Computed values

Task: estimate the MEAM (force field) result for 6H-SiC (initialized in the P63mc phase).
Answer: cell volume per atom 10.4 A^3/atom
In experiments on it, the volume is 10.36 Å³/atom (6-layer polytype, diffraction).

Q: What does GGA-PBEsol give for Hf$_{2}$TiVO$_{8}$ [Cm] (+1.2% (001) biaxial strain)?
A: The cell volume per atom is 13.3 A^3/atom.

Q: What does GGA-PBE give for CuAu-I ordered InGaAs$_{2}$?
A: The cell volume per atom is 26.6 A^3/atom.

Q: What does SevenNet-0 (machine-learned potential) give for TaNbCo6 [P-6m2] (+3.6% uniaxial strain along [1-100])?
A: The cell volume per atom is 12.1 A^3/atom.

Task: estimate the r²SCAN result for orthorhombic SrRuO$_{3}$ (+1.2% (100) biaxial strain).
Answer: cell volume per atom 12.2 A^3/atom
In the lab, unstrained SrRuO3 (Pnma) shows a volume of 12.08 Å³/atom (diffraction).

Q: What does GGA-PBE give for Hg2BiBr [R-3m]?
A: The cell volume per atom is 31.3 A^3/atom.

Q: What does PBE+U give for Eu2Pd2Al [Fdd2]?
A: The cell volume per atom is 24.2 A^3/atom.

Q: What does PET-MAD-S 1.6 (machine-learned potential) give for ScVPSb [P6$_{3}$mc] (at 15 GPa)?
A: The cell volume per atom is 16.5 A^3/atom.

Task: estimate the GGA-PBEsol result for Cd4SSeTe2 [P-42m].
Answer: cell volume per atom 30.2 A^3/atom

Q: What does r²SCAN give for KScPb$_{2}$O$_{6}$ [Amm2] (at 10 GPa)?
A: The cell volume per atom is 14.0 A^3/atom.

Q: What does GGA-PBE give for GaAl$_{2}$BN$_{4}$ [Aem2]?
A: The cell volume per atom is 9.6 A^3/atom.

Task: estimate the r²SCAN result for Hf$_{3}$CoPd$_{2}$Ge$_{3}$ [Amm2].
Answer: cell volume per atom 16.2 A^3/atom

Task: estimate the PBE+rVV10L result for Ge$_{3}$Si$_{5}$ [P3m1].
Answer: cell volume per atom 21.5 A^3/atom

Task: estimate the PET-OMAD-S (machine-learned potential) result for CrSO$_{6}$ [I4/mmm] (at 7.5 GPa).
Answer: cell volume per atom 9.7 A^3/atom

Q: What does GGA-PBEsol give for TiV4Mo [F-43m] (+0.8% uniaxial strain along [001])?
A: The cell volume per atom is 14.1 A^3/atom.

Task: estimate the r²SCAN result for SnSi3Ge4 [Pmm2].
Answer: cell volume per atom 22.9 A^3/atom

Q: What does r²SCAN give for TiWSi$_{4}$ [Cmmm]?
A: The cell volume per atom is 13.7 A^3/atom.

Task: estimate the PET-OMat-S (machine-learned potential) result for Zr3Co3Ge2Si [P-6].
Answer: cell volume per atom 15.3 A^3/atom

Task: estimate the SevenNet-l3i5 (machine-learned potential) result for Sc$_{6}$GaTe$_{2}$ [P-62m].
Answer: cell volume per atom 22.8 A^3/atom

Task: estimate the GGA-PBEsol result for CaZnMnO$_{4}$ [I4mm].
Answer: cell volume per atom 10.7 A^3/atom

Task: estimate the GGA-PBEsol result for SrCaH$_{4}$ [Pmn2$_{1}$].
Answer: cell volume per atom 12.8 A^3/atom

Q: What does GGA-PBEsol give for MgY$_{2}$NiAg [Cmmm] (+3% (100) biaxial strain)?
A: The cell volume per atom is 22.2 A^3/atom.

Task: estimate the GGA-PBEsol result for GaInN$_{2}$ [R-3m].
Answer: cell volume per atom 11.0 A^3/atom

Task: estimate the SevenNet-l3i5 (machine-learned potential) result for SrPbTi$_{2}$O$_{6}$ [Pmm2] (+1.2% axial strain in the [010] direction).
Answer: cell volume per atom 14.0 A^3/atom